First-principles data

revPBE gives face-centered cubic cobalt metal a magnetization M of 1.7 Bohr magnetons per atom. Experimentally, it has a saturation moment per atom of 1.751 μB (β).

PBEsol predicts that the (001) face of Ge1 O4 Si1 in P21, no. 4 (14.1 Å thick) has an E_surf of 1.6 J/m².

r2SCAN+SOC predicts that the (11-20) face of Al4 Cu1 Pt1 in R-3m, no. 166 (6.2 Å thick) has an electron work function of 4.5 eV.

r2SCAN predicts that an As(Te) center in Cd1 Pb1 S1 Te1 in R3m, no. 160 (7.69% As substitution) has a unit cell dimension a of 4.223 angstrom, a unit cell dimension c of 20.94 angstrom, a mean dopant–neighbour distance over the 6 closest atoms of 2.893 angstrom and a lattice volume change on a per-atom basis of -0.780 %.

r2SCAN gives As1 Br1 V1 in P3m1, no. 156 a magnetization M of 0.4 Bohr magnetons per atom.

PBE gives the (11-20) face of N2 Ta1 W1 in P3m1, no. 156 (9.1 Å thick) (remark: doubtful: the cells may differ in a second way, such as a distortion that only some of them made, so their differences needn't come from the stated change) an electronic DOS in a window of about ±0.2 eV centered on the Fermi energy of 0.415 states/eV per atom.

PBEsol predicts that the (100) face of FeB-type zirconium monogermanide (10.5 Å thick) has an E_surf of 2.3 J/m².

PBE gives the (100) face of Co2 Ni1 Si6 in Immm, no. 71 (5.7 Å thick) an electronic DOS in a window of about ±0.2 eV centered on the Fermi energy of 0.493 states/eV per atom.

LAK gives a Ge(Sn)^0 center (site 2 of 2) in Ge1 O8 Sn3 in Immm, no. 71 (relative to the pure elements, supercell of 24 atoms) (remark: doubtful: it includes the strain energy of another functional's geometry) a formation enthalpy of 0.8 eV.

revPBE predicts that the (001) face of B1 vanadium(IV) carbide (10.3 Å thick) has an electronic DOS in a window of about ±0.2 eV centered on the Fermi energy of 0.559 states/eV per atom.

PBEsol gives the (010) face of C3 N3 Nb1 Ta5 in Amm2, no. 38 (13.6 Å thick) an electron work function of 4.5 eV.

PBEsol predicts that a Sb(Si) center in Pt2Si (diplatinum silicide) in I4/mmm, no. 139 (1 of 8 replaced) has an electronic DOS in a window of about ±0.4 eV centered on the Fermi energy of 0.251 states/eV per atom.

PET-OMAD-S (machine-learned potential) gives VMoC2 in R-3m a cell volume per atom of 9 A^3/atom.

PBEsol predicts that C3 Nb1 Si2 in I-4m2, no. 119 has an electronic DOS in a window of about ±0.4 eV centered on the Fermi energy of 0.376 states/eV per atom.

r2SCAN gives a Hf(Ti)^0 center (site 1 of 2) in C1 Hf2 N4 Ti3 in R-3m, no. 166 (40-atom supercell) an electronic DOS in a window of about ±0.4 eV centered on the Fermi energy of 0.342 states/eV per atom.

rev-vdW-DF2 gives r-boron nitride in R3m, no. 160 a cell volume per atom of 9 A^3/atom. Experimentally, BN (F-43m) has a volume of 5.91 Å³/atom (diffraction).

LDA gives rock-salt hafnium(III) nitride in Fm-3m, no. 225 a bulk modulus B of 310 GPa. Measurements on it find a bulk modulus of 306 GPa (rock salt).

PBEsol gives the (100) face of Cu1 P1 Si1 Zr1 in P4/nmm, no. 129 (3.6 Å thick) an electron work function of 4.6 eV.

PBE predicts that a V(Zn)^0 center in a sheet of Cl6 Ge1 Zn1 (32-atom supercell) has a thickness between the outermost atoms of 2.742 angstrom, an average outward relaxation of the first-neighbor shell around the defect of 0.044 angstrom and a largest atomic shift in the host crystal of 0.080 angstrom.

PBEsol predicts that the (110) face of Ag2 Ga1 Li1 in Fm-3m, no. 225 (8.8 Å thick) has a mean NN distance of 2.676 angstrom, a slab thickness d between the centres of the outermost atoms of 7.160 angstrom and a minimum nearest-neighbour distance of 2.644 angstrom.

PBE predicts that a V(Si)^0 center in Pd1 Pt1 Si1 in F-43m, no. 216 (relative to the pure elements, supercell of 24 atoms) has a formation enthalpy of 1.9 eV.

CHGNet 0.3.0 (machine-learned potential) gives the (11-20) face of CoAl (cobalt monoaluminide) in R-3m, no. 166 (4.1 Å thick) an E_surf of 1.7 J/m².

HSE06@PBE predicts that Zn2SeS in P-4m2 has a calculated widest gap in the density of states around EF of 2.671 eV and a calculated energy gap between occupied and unoccupied states of 2.671 eV.

PBEsol predicts that the (001) face of Ba1 Hf1 La2 O6 in P21/c, no. 14 (17.4 Å thick) has a CBM depth below vacuum of 1.1 eV.